{"formula": "TaSe2", "sg": "P6_3/mmc", "case": "under an applied pressure of 2 GPa", "xc": "PBE+D3(BJ)", "calculated band gap [eV]": 0.00, "lab value": "TaSe2 (P63/mmc) at ambient pressure: band gap = 0 eV (a metal, no gap)"}
{"formula": "K3W2OBr10", "sg": "I4/mmm", "xc": "PBE", "calculated band gap [eV]": 0.00}
{"formula": "In3B5As8", "sg": "Pm", "xc": "LDA", "calculated band gap [eV]": 0.00}
{"formula": "GeSb2Te4", "case": "atomically thin sheet, ε_biax = +1% in plane", "xc": "HSE06", "calculated band gap [eV]": 0.49}